Computed values

yttrium orthotantalate (YTaO4) (space group P21) / SevenNet-0+D3(BJ) (machine-learned potential) / shear modulus (Hill average): 75.97 GPa / Young's modulus (Hill average): 196.6 GPa / Poisson's ratio (Hill average): 0.294 / longitudinal speed of sound in a polycrystal: 5.815 km/s / transverse speed of sound in a polycrystal: 3.141 km/s / elastic Debye temperature: 455.9 K; vs measured: YTaO4 (P2/c): Young's modulus = 182 GPa (film, nanoindentation)